compound; symmetry; theory; remark; mean atomic volume [Å3/atom]; expt.
ZrRhSb; F-43m; PET-MAD-S 1.6 (machine-learned potential); -; 21; -
AlAu; P4/nmm, No. 129; PBEsol; -; 17; -
Nb2LaO6; C2/m, No. 12; r2SCAN; -; 14; -
Ta5W4Cu; P4/mmm; r2SCAN+SOC; -; 16; -
Mg3SrBa2O6; C2, No. 5; SevenNet-0 (machine-learned potential); -; 17; -
Sn10Ca3Sr3; C2, No. 5; HISS; -; 30; -
Ba4SnPbBi5; Pm; HSE06; -; 38; -
dimolybdenum nitride; Pmmn, No. 59; r2SCAN; -; 12; Mo2N (I41/amd): volume = 11.76 Å³/atom (diffraction)
GaAlPtSrSi; C2, No. 5; PBEsol; -; 19; -
IrYSi3; I4mm, No. 107; PBEsol; -; 17; -
AlNi8; I4/mmm, No. 139; PBEsol; -; 11; -
BiMnS2Cl; Pnma, No. 62; PBEsol; not the ground state; 21; volume = 22.68 Å³/atom (diffraction)
Bi2Ba3; P-3m1, No. 164; r2SCAN; -; 47; -
Sn2Ir2Mg; P-3m1, No. 164; r2SCAN; -; 19; -
thallium trifluoride; Pnma, No. 62; PET-MAD-S 1.6 (machine-learned potential); -; 12; volume = 12.40 Å³/atom (diffraction)
Al3Li2NiZr3; P-62m, No. 189; MACE-MPA-0 (machine-learned potential); -; 17; -
In3Hg2Ag3Se8; P-4, No. 81; r2SCAN+D4; -; 28; -
IrPdGe2; Pmn21; r2SCAN; -; 16; -
cobalt sesquiselenide; R-3c, No. 167; SevenNet-0 (machine-learned potential); -; 17; -
Sc3NiZn2; P4/mmm; PBEsol; -; 17; -
RhAsTe; Pca2_1, No. 29; PBEsol; -; 19; -
Co3NiSe8; C2/m; rVV10; -; 19; -
Hf4CuP; P4/mcc; PBEsol; -; 18; -
FeSrN2; P2_1/c, No. 14; PBEsol; -; 14; -